First-principles data

Experimentally, SrWO4 (I41/a) has a formation enthalpy of -1635 kJ/mol (298 K). Within DFT-r2SCAN, strontium tungsten oxide (SrWO4) [No. 166] is found to have a formation energy of -2.5 eV per atom. Within DFT-r2SCAN, Mn3Mg2STe4 [No. 160] (remark: not the ground state) is found to have a formation energy of -0.8 eV per atom. Within DFT (LDA), SiGeBi2Se6 [No. 157] is found to have a formation energy of -0.3 eV per atom. RbKH2I4 [No. 23] was studied in DFT-PBEsol, where its formation energy equals -0.9 eV per atom. Within mBEEF, HfZrN2 [No. 51] (remark: doubtful: it includes the strain energy of another functional's geometry) is found to have a formation energy of -1.8 eV per atom. Ca2Mg4Te3S3 [No. 12] was studied in GAM, where its formation energy equals -0.8 eV per atom. CrAuSe4 [No. 10] was studied in MACE-MPA-0 (machine-learned potential), where its formation energy equals -0.3 eV per atom. Within DFT-r2SCAN, LuGa2Ge2 [I4/mmm] is found to have a formation energy of -0.1 eV per atom. Pb2Hg2Se3Te [No. 160] was studied in PBEsol+D3, where its formation energy equals -0.2 eV per atom. Within WC, C2GeSi9 [No. 156] (remark: doubtful: it includes the strain energy of another functional's geometry) is found to have a formation energy of 0.3 eV per atom. LaAg5 [F-43m] was studied in DFT-HSE06 (remark: doubtful: it includes the strain energy of another functional's geometry), where its formation energy equals -0.2 eV per atom. InAl3As2Sb2 [No. 6] was studied in DFT-HSE06, where its formation energy equals -0.4 eV per atom. Within DFT-PBEsol, BaPbPtO3 [No. 12] is found to have a formation energy of -1.4 eV per atom. W2Ta2Si7Ge [No. 107] was studied in DFT-HSE06, where its formation energy equals -0.4 eV per atom. MgZn2SeTe2 [No. 156] was studied in DFT-r2SCAN, where its formation energy equals -0.8 eV per atom. Measurements on RhAl (Pm-3m) find a formation enthalpy of -212.7 kJ/mol (powder, direct synthesis calorimetry). B2 rhodium aluminide [No. 221] was studied in DFT-HSE06, where its formation energy equals -1.4 eV per atom. Within DFT-r2SCAN, VWSe2Te2 [No. 187] (remark: doubtful: it includes the strain energy of another functional's geometry) is found to have a formation energy of -0.5 eV per atom. Within r²SCAN+rVV10+SOC, Hg2Zn3S3Se2 [No. 160] is found to have a formation energy of -0.6 eV per atom. Within DFT-PBEsol, AgInSn [No. 46] is found to have a formation energy of 0.0 eV per atom. Within r²SCAN+SOC, Ca2AgGa [No. 123] is found to have a formation energy of -0.4 eV per atom. CaMgIn [No. 129] was studied in DFT (LDA), where its formation energy equals -0.4 eV per atom. Within DFT-HSE06, Ti2V4CN5 [P3m1] is found to have a formation energy of -1.2 eV per atom. Hf2S4Br3Cl [No. 1] was studied in BEEF-vdW, where its formation energy equals -1.3 eV per atom. ZrCuGe [P-62m] was studied in MACE-MPA-0 (machine-learned potential), where its formation energy equals -0.6 eV per atom. La2Y2TeSe3At4 [No. 8] was studied in rev-vdW-DF2, where its formation energy equals -1.6 eV per atom. TiMo3N4 [No. 187] was studied in PET-OMAD-S (machine-learned potential), where its formation energy equals -0.9 eV per atom. Within DFT-HSE06, In4Au4BiSb3 [P-43m] is found to have a formation energy of -0.1 eV per atom. Within DFT-HSE06, Pb4SnS3Te2 [No. 44] is found to have a formation energy of -0.4 eV per atom. CaIrRuSn2 [No. 119] was studied in DFT-r2SCAN, where its formation energy equals -0.3 eV per atom. NbPd [No. 51] was studied in DFT-r2SCAN, where its formation energy equals -0.3 eV per atom. Within PET-MAD-S 1.6 (machine-learned potential), NaCd2GaSeS3 [No. 8] is found to have a formation energy of -1.0 eV per atom. Nb4PdAg [No. 65] was studied in rMS-RPBEl, where its formation energy equals -0.1 eV per atom.